γ-TiH (space group #131) by PBE → volume 10.0 Å³ per atom
rhombohedral SrHfO2 (space group #160) by vdW-DF-C09 → volume 18.2 Å³ per atom
tetragonal Ag2Li3F5 (space group #139), at 3 GPa by LDA → volume 9.6 Å³ per atom
HfWCTi (space group R3m) by PBEsol → volume 14.8 Å³ per atom
trigonal Ga2NP (space group #156), -1.5% biaxial strain in the (0001) plane by PBEsol → volume 15.2 Å³ per atom
Ge2SiC (space group R3m), at 4 GPa by GFN1-xTB (tight binding) → volume 16.5 Å³ per atom
hexagonal ordered Ta0.5Nb0.5C (space group #187), +2.4% biaxial strain in the (10-10) plane by PBE → volume 11.9 Å³ per atom
cubic PtPdSi (space group #216), -3% uniaxial strain along [001] by rev-vdW-DF2 → volume 15.5 Å³ per atom
tetragonal PbHfO3 (space group #99) by SevenNet-l3i5 (machine-learned potential) → volume 14.5 Å³ per atom [measured: PbHfO3 (Pbam): volume = 14.12 Å³/atom (diffraction)]
rhombohedral K3NaCrCl6 (space group #166) by r2SCAN → volume 28.8 Å³ per atom
rock-salt CsCl (space group Fm-3m) by PBEsol → volume 41.1 Å³ per atom [measured: volume = 43.24 Å³/atom (diffraction)]
tetragonal Hf2CrN3 (space group #139) by PET-OMat-S (machine-learned potential) → volume 11.0 Å³ per atom
NaCuTaNbO6 (space group R3) by SevenNet-l3i5 (machine-learned potential) → volume 11.8 Å³ per atom
orthorhombic Ta2AgAl (space group #47) by PET-OMat-S (machine-learned potential) → volume 17.3 Å³ per atom
rhombohedral ordered ZnS0.5Se0.5 (space group #160) by PET-OMat-S (machine-learned potential) → volume 21.9 Å³ per atom
tetragonal NaLiCoF4 (space group #91) by PBE+U → volume 12.6 Å³ per atom